Calculated properties

formula; space group; case; measured; functional; remark; result
Bi2PbS4; Cmcm; -; -; PBE0; -; "calculated direct band gap 2.234 eV; median of the energy distribution of optical transitions 4.248 eV"
Fr2TeCl6; Fm-3m; +1.6% biaxial strain in the (110) plane; -; HSE; -; "calculated direct band gap 3.740 eV; median of the energy distribution of optical transitions 8.958 eV"
Cs2NaYbCl6; Fm-3m; +2.4% biaxial strain in the (001) plane; -; SOGGA11-X; 4f levels left out; calculated direct band gap 8.197 eV
AlSiO3; P-31m; -; -; HSE; -; "calculated direct band gap 7.188 eV; directionally averaged hole effective mass (harmonic mean) 0.791 m_e"
In4Te3; Pnnm; -3% biaxial strain in the (100) plane; unstrained In4Te3 (In4Se3 type, orthorhombic, Pnnm): band gap 0.48 eV (direct); HSE; -; calculated direct band gap 0.324 eV
ZrTiSe6; P-1; on the lattice of ZrTiTe6; -; HISS; -; calculated direct band gap 1.936 eV
RbFr3BrCl3; Amm2; on the lattice of Fr3KBrCl3; -; HSE; -; "calculated direct band gap 5.369 eV; median of the energy distribution of optical transitions 11.69 eV"
cubic BAs; -; -; smallest direct gap 4.12 eV (zinc blende, 300 K, spectroscopic ellipsometry); GFN1-xTB (tight binding); -; calculated direct band gap 3.499 eV
Sn4Se3SC4N4F4; Pm; +1.5% biaxial strain in the (001) plane, other dimensions held; -; B3PW91; -; calculated direct band gap 4.066 eV
C6H10N22O4; P-1; at 3 GPa; -; HSE12s; -; calculated direct band gap 3.740 eV
Ga3AlAs4; Cm; -; Ga0.75Al0.25As (alloy, F-43m): band gap 1.81 eV (film, 300 K, direct, reflectivity); HSE06@PBE; -; calculated direct band gap 1.369 eV
ZnBa3P2O; P4/mmm; -; -; ωB97X; -; calculated direct band gap 5.705 eV
LiBC4N4; P-43m; -; -; WC; -; calculated direct band gap 6.270 eV
Ti2PbGeO6; Fm-3m; at 8 GPa; -; DD-r²SCANH; -; calculated direct band gap 2.905 eV
Ag5Se2Cl; C2/m; +1.6% biaxial strain in the (001) plane; -; r²SCAN0; -; calculated direct band gap 3.163 eV
SnZr2S6; P-3m1; -; -; HSE; -; calculated direct band gap 2.476 eV